Calculated properties

Crystal, Symmetry, Case, Method, Remark, Result, experiment
Fe2GaSi, P4/mmm, "neutral N interstitial, 32-atom cell", GGA-PBEsol, -, DOS near EF (about ±0.4 eV) 0.691 states/eV per atom; maximum site-projected spin moment 0.000 μ_B, -
TiNbWCo9, Amm2, "Ir substituting for Co (next to 8 Co, 2 Nb and 2 W), 1 in 18", GGA-PBEsol, doubtful: it relaxed to a cell whose proportions differ from the given one's by over 8%, DOS near EF (about ±0.4 eV) 1.030 states/eV per atom, -
IrPd3Al4, R3, "neutral iridium monovacancy (V(Ir)), calculated in a cell of 32 atoms", r²SCAN, -, mean outward relaxation of the nearest neighbours around the defect 0.004 Å; largest host-atom relaxation distance 0.120 Å, -
Ca2Pt3AuGe4, P-4m2, -, GGA-PBEsol, -, DOS near EF (about ±0.4 eV) 0.428 states/eV per atom, -
Ga2B5N6As, Cm, "substitutional cadmium impurity at the gallium site (Cd(Ga)) (3-fold site), on 1 of 6 sublattice sites", r²SCAN, -, "lattice constant a 9.534 Å; b-axis length 2.807 Å; cell length c 8.945 Å; ⟨dNN⟩ (dopant site, 3-fold coordination) 2.083 Å; change in cell volume per atom 1.392 %", -
α-SnO, P4/nmm, "Sb substituting for Sn, 12.5% Sb", vdW-DF-cx, -, DOS near EF (about ±0.4 eV) 0.138 states/eV per atom, -
Mg5STe4, I-4m2, -, r²SCAN, -, volume 31.2 Å³ per atom, -
Sc2VInN, P4/mmm, "neutral nitrogen monovacancy (v(N)), calculated in a cell of 30 atoms", PBEsol+DMFT, -, maximum long-time d-shell magnetic moment in the paramagnetic phase 2.628 μ_B; largest instantaneous d-shell magnetic moment 2.961 μ_B, -
CaScHf2N4(1 1 0) surface, Imma, t_film = 4.6 Å, r2SCAN+D3(BJ)-ATM, -, DOS near EF (about ±0.2 eV) 0.361 states/eV per atom, -
Mg2CdHg2Te5, C222, -, HSE, -, ρ 5.745 g/cc; ⟨dNN⟩ 2.815 Å; lattice constant a 6.540 Å; b-axis length 32.45 Å; cell length c 6.537 Å; average distance from Cd to its 4 nearest neighbors 2.840 Å, -
Ta2CoAl3, R-3m, "neutral tantalum monovacancy (V(Ta)), vs. pure elements, 24 atoms/cell", N12, -, defect formation enthalpy ΔHf 4.14 eV, -
Pt2FeNi2Si2, C2/m, -, HSE, -, volume 12.8 Å³ per atom, -
Ta3Mo5, P4/mmm, "substitutional vanadium impurity at the molybdenum site (next to 2 Mo and 6 Ta), on 1 of 20 sublattice sites", GGA-PBEsol, -, DOS near EF (about ±0.4 eV) 0.607 states/eV per atom, -
MgScIrNi(1 1 0) surface, F-43m, t_film = 4.4 Å, GGA-PBEsol, -, electron work function 3.62 eV, -
Mo2AsS2(1 1 0) surface, P21/m, t_film = 11.2 Å, HISS, doubtful: it includes the strain energy of another functional's geometry, surface energy σ 1.82 J/m², -
MgVO3, Cmcm, "substitutional manganese impurity at the magnesium site (Mn(Mg)), on 1 of 6 sublattice sites", HSE, -, substitution energy 1.78 eV, -
Pd2AgB, R3m, "neutral palladium monovacancy (V(Pd)) (site 2 of 2), calculated in a cell of 28 atoms", BEEF-vdW, -, DOS near EF (about ±0.4 eV) 0.233 states/eV per atom, -
NaSr4B3N6, Im-3m, "neutral interstitial sodium (Na(i)), vs. pure elements, 28 atoms/cell", r²SCAN, -, defect formation enthalpy ΔHf 3.86 eV, -
Mn3AlB4, Pmmm, -, GGA-PBEsol, -, DOS near EF (about ±0.4 eV) 0.515 states/eV per atom; electron spin polarization in an energy window around EF 13.06 %; maximum site-projected spin moment 1.578 μ_B, -
YBiO2F2, P-4m2, "neutral Bi vacancy, 24-atom cell, from the pure elements", r²SCAN, -, defect formation enthalpy ΔHf 4.21 eV, -
K2N2Cl, -, "film with its surfaces parallel to the (010) planes, around 8 Å in thickness, indices relative to the ordered structure's axes, outermost K exchanged for Na", GGA-PBEsol, -, electron work function 2.01 eV, -
Be2HgZn3Te6, Cm, "Cl substituting for Te (site 6 of 6), 1 in 18", PET-MAD-S 1.6+D3(BJ) (machine-learned potential), -, substitution energy -0.17 eV, -
ordered Hg0.5Zn0.5Se0.75Te0.25, P-4m2, "neutral selenium on the tellurium site (Se(Te)), vs. pure elements, 32 atoms/cell", GGA-PBEsol, -, defect formation enthalpy ΔHf -0.27 eV, -
Ta3MoSi2(1 1 0) surface, Fmm2, t_film = 8.7 Å, vdW-DF3-opt2, -, electron work function 4.28 eV, -
tetragonal STO, -, "substitutional iridium impurity at the strontium site (Ir(Sr)), on 1 of 8 sublattice sites", GGA-PBEsol, -, calculated widest band gap in the vicinity of the Fermi level 0.413 eV; calculated highest occupied to lowest unoccupied eigenvalue gap 0.413 eV, "undoped SrTiO3 (perovskite, I4/mcm): band gap 3.26 eV (single crystal, 3 K, optical absorption)"
Sc2Cu2In(1 0 0) surface, P4/mbm, t_film = 7.1 Å, HSE, doubtful: it includes the strain energy of another functional's geometry, surface energy σ 1.52 J/m², -
Zr2TiSi2(1 0 0) surface, P4/mbm, t_film = 10.2 Å, HISS, -, electron work function 3.39 eV, -
Cs2PbSn2Te4(0 1 0) surface, C2/m, t_film = 8.8 Å, GGA-PBEsol, -, VBM depth below vacuum 4.49 eV, -
PtNb2S6, -, "neutral niobium monovacancy (V(Nb)) in a sheet, calculated in a cell of 27 atoms", WC, "doubtful: the average over energy may be far from the value at the Fermi level itself, and can even change the other way", DOS near EF (about ±0.4 eV) 0.185 states/eV per atom, -
RuIn3(1 0 0) surface, P42/mnm, t_film = 10.5 Å, r2SCAN+D3(BJ)+SOC, doubtful: it includes the strain energy of another functional's geometry, surface energy σ 1.74 J/m², -
SrMg3C8, Cm, -, HSE, -, E_f 0.36 eV per atom, -
Cd5Hg2S6Se, Imm2, "substitutional manganese impurity at the cadmium site (Mn(Cd)) (site 3 of 5), on 1 of 10 sublattice sites", r²SCAN, -, "lattice constant a 4.180 Å; b-axis length 4.182 Å; cell length c 41.27 Å; ⟨dNN⟩ (dopant site, 4-fold coordination) 2.430 Å; change in cell volume per atom -1.056 %", -